Computed values

| Crystal | Space group | Case | lab value | Theory | Remark | Result |
|---|---|---|---|---|---|---|
| AlAsB2P2 | #44 | - | - | MACE-MPA-0 (machine-learned potential) | - | formation energy from the elements -0.20 eV/atom |
| O6TiV3 | #146 | - | - | TASK | - | net spin moment 0.70 μB per atom |
| Rb2MgO2 | Ibam | - | - | r2SCAN | - | static εr 11.7 |
| LiNbO6Sc2 | #146 | ε_biax = +1.5% in the (0001) plane | - | MACE-MPA-0 (machine-learned potential) | - | volume 12.3 Å^3/atom |
| SrTe (strontium telluride) | #194 | uniaxial strain ∥ [11-20]: +2.4% | - | PBEsol | - | volume 36.9 Å^3/atom |
| IrTi | #65 | - | - | HSE06 | - | D(E) averaged from about 0.4 eV below to about 0.4 eV above EF 0.367 states/eV per atom |
| AuC4N3 | #46 | - | - | r2SCAN+D3(BJ) | - | formation energy from the elements 0.52 eV/atom |
| In4SSe2Te | #8 | ε_biax = -3% in the (100) plane | - | LDA | - | volume 27.9 Å^3/atom |
| LaSeSiY | #160 | - | - | LDA | - | D(E) averaged from about 0.2 eV below to about 0.2 eV above EF 0.297 states/eV per atom; average band velocity magnitude at EF 3.964 10⁵ m/s |
| LiCuInAlTe4 | I-4 | +3% uniaxial strain along [110] | - | HSEsol | - | calculated lowest direct bandgap 1.987 eV |
| Ti3Au | P4/mmm | -1% biaxial strain in the (001) plane | unstrained Ti3Au (Pm-3m): volume 17.83 Å³/atom (diffraction) | EAM (force field) | doubtful: it relaxed to a cell whose proportions differ from the given one's by over 8% | volume 17.9 Å^3/atom |
| AgCa2Br5 | C2/c | - | - | r2SCAN | without LO-TO splitting | highest Γ-point phonon frequency 202 1/cm |
| Ge4HfTa2V4Zr | #107 | - | - | PET-OMat-S (machine-learned potential) | - | formation energy from the elements -0.52 eV/atom |
| Zr3C2P | P63/mmc | - | - | N12 | - | formation energy from the elements -1.07 eV/atom |
| AuInNiSn | #156 | ε_biax = +0.75% in the (11-20) plane | - | PBEsol+DMFT | - | max. long-lived d moment (PM state) 0.065 Bohr magnetons; maximum instantaneous local moment of a d shell 0.959 Bohr magnetons; quasiparticle mass enhancement 1.138 |
| LuScBiTe | P1 | - | - | PET-OMAD-S (machine-learned potential) | - | K0 56 GPa |